DFT results

rhombohedral scandium oxide (Sc₂O₃) (R-3c, rhombohedral) by r²SCAN -> shear modulus 89 GPa, modulus of elasticity in tension 231 GPa [experiment: Sc2O3 (Ia-3): shear modulus 90.5 GPa (on a polycrystal), Young's modulus 229 GPa (powder, sonic resonance)]
CoSnTa2O8 (P-421m) by r²SCAN+U -> shear modulus 93 GPa, modulus of elasticity in tension 243 GPa
rhombohedral Co₄Ge₃Sb₆Te₃ (R-3, rhombohedral) by r²SCAN -> shear modulus 64 GPa, modulus of elasticity in tension 156 GPa
hexagonal Hf₃Ti₂B₈Sb (P-6m2, hexagonal) by r²SCAN -> shear modulus 170 GPa, modulus of elasticity in tension 404 GPa
monoclinic Cs₉Sc(BO₃)₄ (C2, monoclinic) by r²SCAN -> shear modulus 7 GPa, modulus of elasticity in tension 19 GPa
tetragonal lanthanum aluminum oxide (La₃Al₂O₇) (I4/mmm, tetragonal) by r²SCAN+rVV10 -> shear modulus 110 GPa, modulus of elasticity in tension 277 GPa
orthorhombic magnesium niobium oxide (MgNb₂O₄) (Pmma, orthorhombic) by r²SCAN+rVV10 -> shear modulus 125 GPa, modulus of elasticity in tension 304 GPa
trigonal GeAt₂ (P-3m1, trigonal) by r²SCAN+rVV10 -> shear modulus 11 GPa, modulus of elasticity in tension 27 GPa
PbMo4Re2Se2S6 (P-1) by r²SCAN -> shear modulus 43 GPa, modulus of elasticity in tension 108 GPa
cubic Au₃AsS₃ (P-43m, cubic) by r²SCAN+rVV10 -> shear modulus 5 GPa, modulus of elasticity in tension 13 GPa
LiBe2AlGe4S8Cl8 (P1) by r²SCAN -> shear modulus 6 GPa, modulus of elasticity in tension 17 GPa
monoclinic potassium thallium gallium telluride (KTlGa₂Te₃) (C2/m, monoclinic) by r²SCAN+rVV10 -> shear modulus 12 GPa, modulus of elasticity in tension 31 GPa
tetragonal tantalum tungsten boride (TaW₂B) (I4₁/amd, tetragonal) by r²SCAN -> shear modulus 188 GPa, modulus of elasticity in tension 470 GPa
Au3Ge2Si3P6 (I-43m) by r²SCAN -> shear modulus 47.1 GPa, modulus of elasticity in tension 121 GPa
orthorhombic Rb₂Tl₂HgMn₅Te₈ (Pba2, orthorhombic) by r²SCAN+rVV10 -> shear modulus 10 GPa, modulus of elasticity in tension 26 GPa
triclinic As₂O₂S (P1, triclinic) by r²SCAN+rVV10 -> shear modulus 9 GPa, modulus of elasticity in tension 24 GPa
tetragonal vanadium oxide (V₂O₅) (P4, tetragonal) by r²SCAN+rVV10 -> shear modulus 38 GPa, modulus of elasticity in tension 86 GPa
triclinic BaSrPbSi₃O₉ (P-1, triclinic) by r²SCAN -> shear modulus 26 GPa, modulus of elasticity in tension 68 GPa
ZnIn2S4 (R3m) by r²SCAN+rVV10 -> shear modulus 21 GPa, modulus of elasticity in tension 55 GPa
Ir2Pt4InSn (P4/mmm) by PBEsol -> shear modulus 105 GPa, modulus of elasticity in tension 276 GPa
Tl2PbVO4 (P21/m) by r²SCAN+U -> shear modulus 13 GPa, modulus of elasticity in tension 33 GPa
cubic nickel germanide (NiGe₂) (Fm-3m, cubic) by r²SCAN -> shear modulus 36 GPa, modulus of elasticity in tension 99 GPa
tetragonal Sc₄TaV₃Ir₈Sb₈ (P-4, tetragonal) by r²SCAN -> shear modulus 70 GPa, modulus of elasticity in tension 182 GPa
tetragonal TbTa₄Fe₁₀Al₅ intermetallic (I4/mmm, tetragonal) by r²SCAN -> shear modulus 88 GPa, modulus of elasticity in tension 214 GPa
monoclinic NiGeO₃ (C2/m, monoclinic) by r²SCAN+U -> shear modulus 73 GPa, modulus of elasticity in tension 190 GPa
cubic barium titanium niobium oxide (Ba₂TiNbO₆) (Fm-3m, cubic) by r²SCAN+rVV10 -> shear modulus 111 GPa, modulus of elasticity in tension 278 GPa
tetragonal yttrium magnesium germanide (YMgGe) (I4/mmm, tetragonal) by r²SCAN -> shear modulus 56 GPa, modulus of elasticity in tension 132 GPa
Cu14Zn9Si3 (R3m) by r²SCAN -> shear modulus 60 GPa, modulus of elasticity in tension 156 GPa
monoclinic La₂Y₅Ac₄ScO₁₈ (P2₁/c, monoclinic) by r²SCAN -> shear modulus 67 GPa, modulus of elasticity in tension 175 GPa
CuAlSi2As4 (Pc) by r²SCAN -> shear modulus 50 GPa, modulus of elasticity in tension 124 GPa
HfS (P63/mmc) by r²SCAN -> shear modulus 83 GPa, modulus of elasticity in tension 209 GPa
BiSbSe4 (Cm) by r²SCAN+rVV10 -> shear modulus 14 GPa, modulus of elasticity in tension 37 GPa